DFT results

At the TASK level, ordered GaP0.5As0.5 [P3m1] (on the lattice of In2PAs) shows a calculated smallest valence-to-conduction band gap at the same k-point of 0.268 eV. Experimentally, GaP0.5As0.5 (alloy, F-43m) has a smallest direct gap of 2.04 eV (polycrystal, 1e+17 carriers per cm³, 300 K, electroreflectance). According to HSE06@PBE, Sn2S3Se [P3m1] (+2% biaxial strain in the (0001) plane) has a calculated smallest valence-to-conduction band gap at the same k-point of 1.874 eV. According to DFT-r2SCAN, zinc sulfide (ZnS) [P6_3mc] (at 10 GPa) has a calculated smallest valence-to-conduction band gap at the same k-point of 3.216 eV. Experimentally, ZnS (β, F-43m) at ambient pressure has a band gap of 3.54 eV (300 K). According to HSE06+D3(BJ), C14H10N4O4 [P-1] (at 1 GPa) has a calculated smallest valence-to-conduction band gap at the same k-point of 4.134 eV. According to GW (G0W0@PBE), C22H24Se4 [P-1] has a calculated smallest valence-to-conduction band gap at the same k-point of 3.010 eV. According to WC, copper niobium vanadium oxide (Cu2NbVO6) [R3] (-4.5% uniaxial strain along [0001], other dimensions held) has a calculated smallest valence-to-conduction band gap at the same k-point of 0.829 eV. According to DD-r2SCANH, Al1 Ga4 N8 Sc1 Y2 [Amm2] (-2% uniaxial strain along [001]) has a calculated smallest valence-to-conduction band gap at the same k-point of 3.223 eV and a median of the optical transition energies of 7.660 eV. At the DFT-HSE06 level, coesite (SiO2) (-2% biaxial strain in the (100) plane) shows a calculated smallest valence-to-conduction band gap at the same k-point of 8.059 eV and a median of the optical transition energies of 15.65 eV. In the lab, unstrained SiO2 (P42/mnm) shows an optical gap of 8.75 eV (single crystal, 290 K, optical absorption threshold). According to WC, zinc indium selenide (Zn3In2Se6) [R3] has a calculated smallest valence-to-conduction band gap at the same k-point of 0.817 eV. At the B3PW91 level, titanium platinum nickel silicide (Ti3Pt2NiSi3) [P3m1] (+1% uniaxial strain along [11-20]) shows a calculated smallest valence-to-conduction band gap at the same k-point of 2.235 eV. At the DFT-HSE06 level, yttrium scandium niobium oxide (Y2ScNbO7) [Cmcm] shows a calculated smallest valence-to-conduction band gap at the same k-point of 4.396 eV. According to TM, As3 B2 Ga1 [P6_3mc] (+1% biaxial strain in the (0001) plane, other dimensions held) (remark: doubtful: the gap is so narrow that the bands may be crossed or inverted) has a calculated smallest valence-to-conduction band gap at the same k-point of 0.239 eV. At the DFT-r2SCAN level, Zn2HfPbO6 [R3] (on the lattice of Zn2HfSnO6) shows a calculated smallest valence-to-conduction band gap at the same k-point of 1.616 eV. According to r2SCAN0, MgPb2ZnTe4 [P3m1] has a calculated smallest valence-to-conduction band gap at the same k-point of 2.595 eV. According to DFT-HSE06, zinc gallium fluoride (ZnGaF5) [Immm] (+3% uniaxial strain along [100], other dimensions held) has a calculated smallest valence-to-conduction band gap at the same k-point of 6.567 eV and a tension-positive uniaxial stress of 5.710 GPa. At the r2SCAN+rVV10 level, N2 O5 Zr4 [I4cm] (-1% biaxial strain in the (110) plane) shows a calculated smallest valence-to-conduction band gap at the same k-point of 2.868 eV.